Simulation summary

wurtzite MgTe, (11-20) facet, 13.7 Å slab | PBE0@PBE | theoretical min. direct gap 4.077 eV [observed: bulk MgTe (β, wurtzite, P63mc): band gap 3.49 eV (direct)]
MgIr2Si (space group Fm-3m), (110) facet, 4.2 Å slab | DFT-PBEsol | surface energy 1.61 J/m2
TiAlO3 (space group R3c) | BLYP | total magnetic moment per atom 0.20 μB/atom
Au3In, slab model of the (100) surface, film thickness ~7 Å | DFT (LDA) | work function φ 5.03 eV
Co3Cu2 (space group P-3m1) | MACE-MPA-0 (machine-learned potential) | bulk modulus B0 162 GPa
WGeSi (space group I4mm) | AM05 | DOS within ~0.2 eV of EF 0.165 states/eV per atom | average electron speed at the Fermi level 4.834 10⁵ m/s
Hf4S5Se3 (space group Cm), nanosheet, layer count 2 | vdW-DF-cx (remark: doubtful) | ionisation energy 6.07 eV
WSSe (space group P-3m1), arsenic-on-sulfur substitution, +1.5% biaxial strain in the (0001) plane (indexed on the ordered cell), 1 in 8 | DFT-PBE | theoretical width of the largest electronic gap close to EF 0.406 eV | theoretical gap between the highest occupied and lowest unoccupied levels 0.000 eV [observed: WSSe (P3m1): optical gap 1.84 eV (film, 1 layer, photoluminescence band centre)]
Tl3SbS3 (space group R3m), tellurium-on-sulfur substitution, 1 out of 12 | DFT-PBE | theoretical width of the largest electronic gap close to EF 1.254 eV | theoretical gap between the highest occupied and lowest unoccupied levels 1.254 eV [observed: undoped Tl3SbS3 (R3m): band gap 1.8 eV]
B20 RuGe, phosphorus-on-germanium substitution, 1 out of 16 | DFT-PBE (remark: doubtful: it includes the strain energy of another functional's geometry) | substitutional energy -0.43 eV
SnGe2Sb6Te12, nanosheet | HSE06@PBE | electron affinity χ 4.05 eV
Ti2HfCN2 (space group P-3m1) | AM05 | DOS within ~0.4 eV of EF 0.321 states/eV per atom